Simulation summary

Calculations on the (0 0 1) facet of InSbSe in C2/m with r2SCAN+rVV10 yield a vacuum work function of 5.2 eV.
Calculations on the (1 1 1) facet of Sc<sub>3</sub>Ir<sub>4</sub>Zn in P4/mmm with r²SCAN yield a specific surface energy of 2.2 J m⁻².
With HSE06, we obtain for CaHfN<sub>2</sub> in R-3m a calculated electronic band gap of 1.4 eV.
With r²SCAN, we obtain for the (1-10) surface of Sr4Hf3SnO12 in P-1 a specific surface energy of 1.3 J m⁻².
With r²SCAN, we obtain for La3CO2 in Immm a shear modulus μ of 63 GPa and an E of 161 GPa.
Calculations on Zn<sub>4</sub>Te<sub>3</sub>Se in P-43m with r²SCAN yield a r2SCAN electronic dielectric constant of 7.52.
Calculations on HfZrN<sub>2</sub> in R-3m with r2SCAN+rVV10 yield a shear modulus μ of 163 GPa and an E of 408 GPa.
Calculations on AgBi4Te7 in P-3m1 with r2SCAN+rVV10 yield a volume per atom of 33 Å³/atom.
Calculations on Li<sub>4</sub>Ba<sub>3</sub>Bi<sub>4</sub> in Immm with r²SCAN yield an elongation of the Wulff polyhedron of 1.03, a flatness of the Wulff polyhedron of 1.109, a relative area of the most exposed facet family in the Wulff construction of 32 %, a surface energy weighted by Wulff facet area fractions of 0.53 J m⁻², a formation energy at a particle size of 5 nm of -0.820 eV atom⁻¹ and a sphericity of the Wulff shape of 0.95.
Calculations on SrZnB<sub>2</sub>O<sub>5</sub> in C2 with a hybrid's calculation of manganese's light (HSE06 ΔSCF on r2SCAN+U's structure, scaled to measurement) (remark: relaxed in a mixed state, so perhaps too high) yield a photon energy of Mn(II) emission of 1.467 eV.
Calculations on La<sub>4</sub>Bi<sub>2</sub>S<sub>9</sub> in Pnma with HSE06 yield a calculated electronic band gap of 1.7 eV.
With r²SCAN, we obtain for NaTaWO<sub>6</sub> in Imma a formation energy per atom of -2.6 eV atom⁻¹.
Calculations on SrPbSe2 in P4/mmm with r²SCAN yield a r2SCAN electronic dielectric constant of 10.16.
With r²SCAN, we obtain for RuIn2 in Fm-3m a volume per atom of 21 Å³/atom.
With r²SCAN, we obtain for the (1 1 0) facet of LiTmCu<sub>4</sub> in F-43m (remark: on (110), with the saddle 0.82 eV below the gas) a r2SCAN H<sub>2</sub>O(g) dissociative chemisorption barrier of 0.00 eV.
Calculations on YRhSi<sub>2</sub> in Cmcm with r²SCAN yield a mean energy for a set of vacant lattice sites of 1.67 eV.